We ran HSE on CdSiN2 [I-42d] and found that its ΔE_f is -0.6 eV per atom.

When wurtzite lithium bromide is calculated with r²SCAN, the maximum thickness-mode coupling k_t² for longitudinal bulk acoustic waves is 5.5 %, the d_33,max is 16.2 pC/N, the highest longitudinal piezoelectric stress constant is 0.28 C m⁻², the piezoelectric voltage coefficient g_33 along the direction of its maximum is 325.8 mV m/N, the d_h is 0.2 pC/N and the maximum shear piezoelectric coefficient is 22.0 pC/N.

When ThCo2B2 [I4/mmm] (wavelength: 633, thickness: 10) is calculated with r²SCAN, for the best-conducting or the mean polarisation (remark: above a zero of ε1 at 2.36 eV that is too damped to count), the ħω_p of the lowest plasmon (most conductive polarisation or polarisation average) is 6.05 eV.

When MoZn3 [Pm-3m] is calculated with r²SCAN, the V/N is 14 Å3/atom.

We ran G0W0@r²SCAN (with r²SCAN's spin-orbit coupling added) on orthorhombic bismuth titanate [Aea2] and found that its computed smallest direct gap from G0W0 with spin-orbit coupling is 4.03 eV and its smallest vertical gap minus band gap by single-shot GW including spin-orbit effects is 0.15 eV.

We ran r²SCAN+rVV10 on NaAgIn4Bi [P4/mmm] and found that its mass per unit volume is 7.40 g cm⁻³, its E_hull (compound itself excluded from the hull) is 42 meV atom⁻¹, its energy of cohesion is 2.60 eV per atom and its DOS at the Fermi level is 0.38 per eV per atom.

We ran r²SCAN on RhSn [P-62m] and found that its ΔE_f is -0.5 eV per atom.

When CsLaZnTe3 [Cmcm] is calculated with r²SCAN+rVV10, the V/N is 38 Å3/atom. In experiments on it, the volume is 37.97 Å³/atom (153 K, diffraction).